Calculated properties

## Na2AgSbBr6 (space group C2/m)
r2SCAN+rVV10 results
calculated VBM–CBM gap: 2.6 eV

## GeClF3 (space group Cmc21)
HSE06 results
calculated Eg (direct): 6.47 eV

## Cd2AsBr2 (space group P21/c)
r2SCAN+rVV10 results
magnetic moment per atom: 0.0 μ_B/atom

## NaSnAs (space group P63mc)
HSEsol results
calculated VBM–CBM gap: 0.7 eV
experiment: band gap = 0.65 eV (powder, diffuse reflectance)

## TiAuAl (space group P63/mmc)
r2SCAN results
G-modulus: 63 GPa
tensile modulus: 163 GPa

## strontium thioindate (space group Cmcm), gap: HSE06, wavelength: 589, thickness: 500
r2SCAN+rVV10 with independent particles and HSE06's gap, at long wavelengths results
static refractive index in the independent-particle approximation: 2.62
long-wavelength birefringence in the independent-particle approximation: 0.066

## MnRuBr5 (space group C2)
r2SCAN+U+rVV10 results
ΔHf: -0.7 eV/atom

## ditellurium chloride (space group C2/m)
r2SCAN+rVV10 results
magnetic moment per atom: 0.0 μ_B/atom

## lutetium oxide chloride (space group P4/nmm)
HSE06 results
calculated VBM–CBM gap: 6.5 eV

## Na2CaPbO4 (space group P2/c), species: O2, start: crystal
PBE results
remark: the crystal is unstable
ΔE for O2 release: 2.74 eV per molecule

## IrAsP (space group P21/c), gap: HSE06, wavelength: 589, thickness: 500
r2SCAN results
calculated Kane energy at the minimum direct band gap: 0.39 eV

## Lu3TaO7 (space group C2221)
an optimally tuned hybrid (PBE-based) results
tuned short-range exact-exchange admixture: 28.7 %
Wannier function spread (tuning orbital): 1.17 Å²

## UPS (space group I4/mmm)
r2SCAN+rVV10 results
B0: 92 GPa

## Cs4CoO2I2 (space group Immm)
r2SCAN+rVV10 results
maximum on-site magnetic moment: 1.99 Bohr magnetons
saturation magnetization: 0.00 T
energy of the lowest non-ferromagnetic order relative to the ferromagnetic state: -177 meV per magnetic atom

## Ca3MgCo2Ni6 (space group Pm)
PBE results
maximum on-site magnetic moment: 1.44 Bohr magnetons
saturation magnetization: 0.28 T
spin polarization ratio at the Fermi energy (absolute value): 49 %
energy of the lowest non-ferromagnetic order relative to the ferromagnetic state: 33 meV per magnetic atom

## lithium nitrate (space group R-3c)
HSE06 results
calculated Eg (direct): 5.68 eV
density: 2.36 g cm⁻³
formation energy ΔEcp relative to the most competing phases: -219 meV atom⁻¹
experiment: density = 2.38 g/cm³ (given as specific gravity)